Within hybrid DFT (HSE06), Al4PtNiIr4Mn2Zr4 (space group I-42m, No. 121) (remark: doubtful: it includes the strain energy of another functional's geometry) is found to have a heat of formation of -0.73 eV atom⁻¹.
Within DFT (PBEsol), Zn2SbTi3O8 (space group R-3m, No. 166) (biaxially strained by +1% in the (10-10) plane) is found to have an electronic DOS in a window of about ±0.4 eV centered on the Fermi energy of 0.354 states/eV per atom, a strain energy per atom of 1.820 meV per atom and an average of the two in-plane principal stresses (tension taken as positive) of 2.424 GPa.
wurtzite cuprous hydride (biaxially strained by +2.4% in the (0001) plane) was studied in PBEsol+D3, where its calculated minimum direct band gap equals 1.409 eV.
Within DFT (PBEsol), Ga4Zn5Ag (space group R-3m, No. 166) is found to have a bulk modulus K of 78 GPa.
CuPtZr4 (space group I422, No. 97) (biaxially strained by +2% in the (100) plane) was studied in WC, where its electronic DOS in a window of about ±0.2 eV centered on the Fermi energy equals 1.143 states/eV per atom.
Within HSE12, a sheet of NbSe2Cl2 is found to have a VBM depth below vacuum of 6.12 eV.
tricalcium diarsenide (space group P63/mmc, No. 194) was studied in PET-OMat-S+D3(BJ) (machine-learned potential), where its volume per atom equals 32.0 Å^3/atom.
Sn4Mg4TeSSe6 (space group Cm, No. 8) was studied in hybrid DFT (HSE06), where its calculated minimum direct band gap equals 1.058 eV.
SnPtO4 (space group Cmmm) (-1.5% biaxial strain in the (100) plane) was studied in mBEEF (remark: doubtful: the gap is so narrow that the bands may be crossed or inverted), where its calculated bandgap energy equals 0.09 eV.
ethanedinitrile (space group Pbca, No. 61) (biaxially strained by -2% in the (001) plane) was studied in DFT (LDA), where its calculated minimum direct band gap equals 4.801 eV.
Ni2CuTi5 (space group P4/mmm, No. 123) was studied in EAM (force field), where its transverse wave speed cT in a polycrystalline solid equals 2.385 km/s and its ΘD (elastic) equals 322.6 K.
C24H28N2O4 (space group C2/c, No. 15) was studied in r²SCAN+rVV10, where its calculated minimum direct band gap equals 1.840 eV.
Within hybrid DFT (HSE06), Ga6Pt2Mo2Nb (space group Cm, No. 8) is found to have a heat of formation of -0.29 eV atom⁻¹.
Within B3LYP, AlYCl6 (space group C2, No. 5) (biaxially strained by +1% in the (001) plane) is found to have a calculated minimum direct band gap of 6.225 eV.
C10H7Br2NO3S (space group P-1) was studied in rVV10, where its harmonic mean of the directional hole effective masses equals 4.221 m₀.
hafnium(II) oxide (space group P-62m, No. 189) (uniaxial [11-20] strain of -3%, laterally clamped) was studied in hybrid DFT (HSE06), where its calculated minimum direct band gap equals 0.522 eV, its strain energy per atom equals 14.93 meV per atom and its uniaxial stress (tension positive) equals -13.11 GPa.
Within DFT (r2SCAN), Co7Mn (space group P-6m2, No. 187) is found to have an electronic DOS in a window of about ±0.2 eV centered on the Fermi energy of 0.856 states/eV per atom, a spin polarization near EF of -67.85 % and a largest single-site spin moment (m_max) of 3.409 μB.
Al2PAs (space group Pmn21, No. 31) (+2.4% uniaxial strain parallel to [010]) was studied in GFN1-xTB (tight binding), where its strain energy per atom equals 3.482 meV per atom and its uniaxial stress (tension positive) equals 2.179 GPa.
Within DFT (r2SCAN), K2NiF4-type calcium orthosilicate is found to have a C33 of 318.9 GPa, a C44 of 111.2 GPa, a ν (Hill average) of 0.233, an aggregate compressional wave velocity VP of 9.147 km/s, a transverse wave speed cT in a polycrystalline solid of 5.399 km/s and a ΘD (elastic) of 809.9 K.
Pd5YInAsP (space group P4mm, No. 99) was studied in hybrid DFT (HSE06) (remark: doubtful: it includes the strain energy of another functional's geometry), where its heat of formation equals -0.95 eV atom⁻¹.
Within hybrid DFT (HSE06), Al3Ag3Y3SrBa2 (space group Imm2, No. 44) (at the lattice parameters of Ba2SrY3Ag3In3) is found to have an electronic DOS in a window of about ±0.4 eV centered on the Fermi energy of 0.604 states/eV per atom.
Within SevenNet-l3i5 (machine-learned potential), In5Ga3As8 (space group Pmm2) (Pmm2 order with 38% unlike pairs) is found to have a lowest zone-centre optic mode frequency (negative when imaginary) of 44.68 1/cm.
Al7Cu2Ni3Co2 (space group Amm2, No. 38) (-3% (010) biaxial strain, out-of-plane dimension fixed) was studied in DFT (r2SCAN), where its electronic DOS in a window of about ±0.4 eV centered on the Fermi energy equals 0.339 states/eV per atom, its strain energy per atom equals 30.95 meV per atom and its average of the two in-plane principal stresses (tension taken as positive) equals -14.98 GPa.
Within DFT (r2SCAN), TiZrO4 (space group C2/m) (on the lattice of TiWO4) is found to have a calculated bandgap energy of 3.65 eV. In experiments on unstrained TiZrO4 (alloy, Pbcn), the band gap is 3.65 eV (diffuse reflectance at room temperature).
chalcopyrite cadmium tin diarsenide (-1% uniaxial strain parallel to [100]) was studied in hybrid DFT (HSE06), where its calculated minimum direct band gap equals 0.263 eV. Measurements on unstrained CdSnAs2 (I-42d) find a band gap of 0.26 eV.
Within DFT (r2SCAN), strontium lanthanum gallate (space group I4mm, No. 107) is found to have a conduction-band effective mass of 0.69 m₀.
Within r²SCAN+D3(BJ), POF (space group P21, No. 4) (+3.6% uniaxial strain parallel to [001]) (remark: doubtful) is found to have a harmonic mean of the directional hole effective masses of 1.125 m₀.
Al2CaAs2 (space group R-3m, No. 166) was studied in DFT (LDA), where its calculated bandgap energy equals 0.15 eV.
Within rev-vdW-DF2, In2CAt2 (space group P-3m1, No. 164) is found to have an electronic DOS in a window of about ±0.2 eV centered on the Fermi energy of 0.387 states/eV per atom.
NiIr2 (space group P-3m1, No. 164) (biaxially strained by -0.75% in the (11-20) plane) was studied in r²SCAN+rVV10, where its volume per atom equals 12.9 Å^3/atom.
Y2As (space group P4/nmm) was studied in DFT (LDA), where its volume per atom equals 23.2 Å^3/atom.
C30H15IN9 (space group P1, No. 1) (at 3 gigapascals) was studied in vdW-DF2 (remark: doubtful: the cell isn't fully relaxed), where its net magnetization equals 0.00 μB/atom.